With HSE06@PBE, we obtain for 4H-SnS2 a calculated direct band gap of 2.208 eV. When SnS2 (P-3m1) is measured, the smallest direct gap is 2.88 eV (optical measurement).

Calculations on N incorporated on the O sublattice (N(O)) (site 1 of 3) in monoclinic MgSc2GeO6 in P21/c (1 of 24 replaced) with r²SCAN+D3(BJ) yield a total magnetic moment per cell of 1 Bohr magnetons and a largest local magnetic moment (spin contribution) of 0.608 Bohr magnetons.

Calculations on the (010) surface of In3Al2P2As3 in Cm (6.2 Å film) with PBEsol yield an E_surf of 0.74 J m-2.

With HSE06@PBE, we obtain for the (110) facet of zincblende AlP in F-43m (thickness t = 9.7 Å) an electron affinity χ of 4.44 eV.

Calculations on the (010) facet of monoclinic PtAu3 intermetallic in C2/m (thickness t = 7.1 Å) with RPBE (remark: doubtful: it includes the strain energy of another functional's geometry) yield an E_surf of 1.14 J m-2.

Calculations on a neutral Pb monovacancy (V(Pb)) in triclinic PbSnS2 (lead tin sulfide) in P-1 (simulation box of 32 atoms) with PBEsol yield a mean outward relaxation of the nearest neighbours around the defect of 0.104 Å and a maximum host-atom displacement of 0.172 Å.

With PBE, we obtain for the (110) surface of rock-salt NaBr in Fm-3m (4.2 Å film) an electron affinity χ of 2.28 eV. Measurements on NaBr (Fm-3m) find an electron affinity of 0.4 eV (experimental parameter quoted from the review by Poole et al.).

Calculations on a neutral Si monovacancy (V(Si)) in rhombohedral Hf3Si3N8 in R3 (simulation box of 28 atoms) with PBE0@PBE yield a calculated width of the largest electronic gap close to EF of 3.643 eV and a calculated energy separation between the highest filled and lowest empty states of 3.643 eV.

With PET-OMat-S (machine-learned potential), we obtain for tetragonal HfNbCP in P4/mmm a volume of 14.6 A^3/atom.

Calculations on the (010) facet of monoclinic Ge3SSeTe in Cm (thickness t = 4.0 Å) with PBEsol yield a calculated direct band gap of 1.121 eV.

Calculations on monoclinic ordered In0.1Ga0.1Al0.8P in Pm with PET-OMat-S (machine-learned potential) yield a longitudinal wave velocity of the polycrystalline aggregate of 7.114 km s⁻¹, an aggregate shear-wave velocity VS of 4.061 km s⁻¹ and a Debye temperature (elastic) of 484.1 K.

With PBEsol, we obtain for orthorhombic Ta3V2C5 (tantalum vanadium carbide) in Immm a formation enthalpy of -0.58 eV/atom.

Calculations on an atomically thin sheet of brucite-type H2MnO2 (1-layer) with HSE06 (remark: not the ground state) yield a calculated band gap of 1.93 eV.

Calculations on Se substituting for Cl in a sheet of YCl (1 in 18) with PBEsol (remark: doubtful) yield an electron work function of 4.56 eV.

Calculations on a neutral As monovacancy (V(As)) in rhombohedral Sb3As in R-3m (biaxially strained by +1.5% in the (0001) plane, supercell of 32 atoms, arsenic-rich) with PET-MAD-S 1.6 (machine-learned potential) yield a defect formation enthalpy ΔHf of 1.39 eV.

With HSE06@PBE, we obtain for an atomically thin sheet of monoclinic ordered Sb2Se1.5Te1.5 in Pm (1-layer) a calculated direct band gap of 1.237 eV.

Calculations on the (311) facet of Mo (thickness t = 5.7 Å) with spline MEAM (force field) yield an E_surf of 3.06 J m-2. Measurements on Mo (bcc, Im-3m) find a mean surface energy of 2.2 J/m².

Calculations on a sheet of BiSbTe2Se in R3m (1 layer) with LDA (remark: doubtful) yield an electron affinity χ of 4.85 eV.

With PBEsol, we obtain for the (11-20) facet of trigonal ordered ZnS0.25Se0.5Te0.25 in P3m1 (thickness t = 4.0 Å) a mean nearest-neighbor separation of 2.341 Å, a slab thickness d between the centres of the outermost atoms of 2.877 Å and a closest atom–atom distance of 2.237 Å.

Calculations on an atomically thin sheet of monoclinic ordered Hf0.5Zr0.5Se1.5Te0.5 in Pm (1-layer) with LDA yield an electron work function of 5.14 eV.

Calculations on Nb incorporated on the vanadium sublattice (Nb(V)) in orthorhombic ZrTi2VC4 (zirconium titanium vanadium carbide) in Pmmm (1 of 4 replaced) with MACE-MPA-0 (machine-learned potential) yield a substitution energy of -0.27 eV.

With LDA, we obtain for the (100) facet of monoclinic ZnSiO3 in C2/m (thickness t = 11.8 Å) a calculated direct band gap of 1.743 eV.

With PBE, we obtain for the (110) facet of half-Heusler MnCoSb in F-43m (thickness t = 8.2 Å) an electron work function of 4.52 eV.

With r2SCAN, we obtain for the (100) facet of tetragonal NaMnP (sodium manganese phosphide) in P4/nmm (thickness t = 11.1 Å) a net magnetic moment μ of 0.78 μ_B/atom.